Task: estimate the sX-LDA result for YSc4AlN6 (Pmmm).
Answer: calculated widest gap near the Fermi level 0.941 eV and calculated gap between filled and empty levels 0.941 eV

Task: estimate the HSE06 result for Pb6S2Se3Te (P-3m1).
Answer: calculated widest gap near the Fermi level 0.826 eV and calculated gap between filled and empty levels 0.826 eV

Q: What does DSH give for LiNbO3-type ZnTiO3 (R3c)?
A: The calculated widest gap near the Fermi level is 5.390 eV and the calculated gap between filled and empty levels is 5.390 eV.
In experiments on ZnTiO3 (R-3), the band gap is 3.1 eV.

Q: What does r²SCAN+rVV10 give for Rh substituting for Ca in CaAl2O4 (P21/m) (1 in 4) (remark: doubtful)?
A: The calculated widest gap near the Fermi level is 2.222 eV.

Task: estimate the HSE06 result for Ge substituting for As in InGa3As2Sb2 (Cmm2) (12.5% Ge).
Answer: calculated widest gap near the Fermi level 0.254 eV and calculated gap between filled and empty levels 0.000 eV

Q: What does r²SCAN give for cubic SrTiO3 (Pm-3m)?
A: The calculated widest gap near the Fermi level is 2.260 eV and the calculated gap between filled and empty levels is 2.260 eV.
As measured, SrTiO3 (Pm-3m) has a band gap of 3.2 eV (powder, photoelectrochemical photocurrent spectrum).

Task: estimate the r²SCAN0 result for $\mathrm{N_{O}}$ (site 3 of 7) in triclinic potassium dimolybdate (P$\bar{1}$) (1 in 28).
Answer: calculated widest gap near the Fermi level 3.814 eV, calculated gap between filled and empty levels 3.814 eV, net spin moment of the cell 1 μB and largest spin moment on one atom 0.707 μB

Task: estimate the r²SCAN50 result for Pb incorporated on the Fe sublattice (PbFe) in K2TlFeO4 (I-4, no. 82) (1 in 4) (remark: not the ground state; doubtful).
Answer: calculated widest gap near the Fermi level 2.868 eV and calculated gap between filled and empty levels 2.868 eV

Task: estimate the HSE06 result for monoclinic BaTiAs$_{2}$O$_{8}$ (C2/m).
Answer: calculated widest gap near the Fermi level 4.353 eV and calculated gap between filled and empty levels 4.353 eV

Q: What does r²SCAN give for $\mathrm{N_{S}}$ in monoclinic strontium disulfide (C2/c) (1 in 16)?
A: The calculated widest gap near the Fermi level is 0.889 eV and the calculated gap between filled and empty levels is 0.889 eV.
When SrS2 (C2/c) is measured, the band gap is 2.47 eV (nanostructure, diffuse reflectance).

Q: What does HSE06 give for $\mathrm{Hf_{i}}^{0}$ in monoclinic Tl$_{2}$PbHfS$_{4}$ (C2/c) (32-atom cell)?
A: The calculated widest gap near the Fermi level is 0.767 eV and the calculated gap between filled and empty levels is 0.134 eV.

Q: What does WC give for orthorhombic B$_{7}$N$_{4}$P$_{3}$ (Imm2)?
A: The calculated widest gap near the Fermi level is 0.743 eV and the calculated gap between filled and empty levels is 0.743 eV.

Task: estimate the PBEsol result for $\mathrm{Ge_{Bi}}$ in rhombohedral BaBi$_{2}$Al$_{2}$O$_{7}$ (R32) (1 in 8) (remark: doubtful).
Answer: calculated widest gap near the Fermi level 1.419 eV

Task: estimate the HSE06 result for $\mathrm{Se_{i}}^{0}$ in monoclinic WMo$_{3}$Se$_{5}$Te$_{3}$ (Pm) (24-atom cell) (remark: doubtful: the cell, or its vacuum, may be too small for this result).
Answer: calculated widest gap near the Fermi level 0.737 eV and calculated gap between filled and empty levels 0.737 eV

Q: What does r²SCAN give for Ga7P4As3 (Cm)?
A: The calculated widest gap near the Fermi level is 1.556 eV and the calculated gap between filled and empty levels is 1.556 eV.

Q: What does HSE06 give for $\mathrm{Sb_{Cd}}$ in wurtzite cadmium selenide (1 in 18)?
A: The calculated widest gap near the Fermi level is 1.228 eV and the calculated gap between filled and empty levels is 0.000 eV.
As measured, undoped CdSe (P63mc) has a band gap of 1.74 eV (300 K).

Q: What does DD-r²SCANH give for perovskite cadmium metastannate?
A: The calculated widest gap near the Fermi level is 3.450 eV and the calculated gap between filled and empty levels is 3.450 eV.
As measured, CdSnO3 (Pnma) has a band gap of 3.0 eV (powder).

Task: estimate the r²SCAN result for a sheet of Hf2SnSe6 (remark: doubtful).
Answer: calculated widest gap near the Fermi level 0.692 eV

Task: estimate the HSE06 result for $\mathrm{Co_{Cu}}$ in 2H-cuprous aluminate (P6$_{3}$/mmc) (1 in 8).
Answer: calculated widest gap near the Fermi level 2.464 eV, calculated gap between filled and empty levels 2.464 eV, net spin moment of the cell 2 μB and largest spin moment on one atom 2.053 μB

Q: What does r²SCAN+rVV10 give for a free-standing 2D crystal of scandium tribromide?
A: The calculated widest gap near the Fermi level is 3.530 eV and the calculated gap between filled and empty levels is 3.530 eV.

Task: estimate the DD-RSH-CAM result for Cs2CuAuCl2Br4 (I4/mmm).
Answer: calculated widest gap near the Fermi level 2.210 eV and calculated gap between filled and empty levels 1.236 eV

Task: estimate the OFR2 result for rhombohedral InGa$_{7}$P$_{8}$ (R3m).
Answer: calculated widest gap near the Fermi level 1.282 eV and calculated gap between filled and empty levels 1.282 eV

Q: What does HSE06 give for monoclinic PbCO$_{2}$Cl (C2/m)?
A: The calculated widest gap near the Fermi level is 4.497 eV and the calculated gap between filled and empty levels is 4.497 eV.

Task: estimate the HSE06 result for $\mathrm{W_{Zn}}$ (site 1 of 2) in 4H-zinc sulphide (1 in 16).
Answer: calculated widest gap near the Fermi level 2.152 eV and calculated gap between filled and empty levels 0.763 eV
Measurements on undoped ZnS (4H, P63mc) find a band gap of 3.85 eV.

Q: What does DD-RSH-CAM give for S substituting for Se (site 2 of 2) in Tl2Se3 (P-1) (1 in 18)?
A: The calculated widest gap near the Fermi level is 0.921 eV and the calculated gap between filled and empty levels is 0.921 eV.

Q: What does HSE12s give for $\mathrm{Ga_{Cu}}$ in monoclinic Na$_{3}$Cu$_{2}$SbO$_{6}$ (C2/m) (1 in 6) (remark: not the ground state)?
A: The calculated widest gap near the Fermi level is 3.431 eV, the calculated gap between filled and empty levels is 0.000 eV, the net spin moment of the cell is 4 μB and the largest spin moment on one atom is 0.821 μB.

Q: What does B3LYP give for monoclinic gallium monochloride (C2/m)?
A: The calculated widest gap near the Fermi level is 1.461 eV and the calculated gap between filled and empty levels is 1.461 eV.

Task: estimate the HSE06 result for $\mathrm{V_{Pb}}^{0}$ (site 1 of 4) in monoclinic Pb$_{6}$CdSnS$_{8}$ (P2/m) (32-atom cell).
Answer: calculated widest gap near the Fermi level 0.711 eV and calculated gap between filled and empty levels 0.711 eV

Q: What does LDA give for $\mathrm{Na_{Ca}}$ in orthorhombic CaSn$_{2}$O$_{4}$ (Imma) (12.5% Na)?
A: The calculated widest gap near the Fermi level is 1.425 eV and the calculated gap between filled and empty levels is 0.000 eV.

Q: What does LDA give for monoclinic MgMnBi$_{2}$S$_{4}$Cl$_{2}$ (C2/m) (remark: not the ground state)?
A: The calculated widest gap near the Fermi level is 0.908 eV and the calculated gap between filled and empty levels is 0.908 eV.

Task: estimate the HSE06 result for $\mathrm{Ca_{Sr}}$ in hexagonal SrAgP (P6$_{3}$/mmc) (1 in 18).
Answer: calculated widest gap near the Fermi level 0.982 eV and calculated gap between filled and empty levels 0.982 eV

Q: What does HSE06 give for Sn substituting for As (site 1 of 2) in Rb2As2SSe3 (P1) (1 in 8)?
A: The calculated widest gap near the Fermi level is 1.091 eV, the calculated gap between filled and empty levels is 1.044 eV, the net spin moment of the cell is 1 μB and the largest spin moment on one atom is 0.178 μB.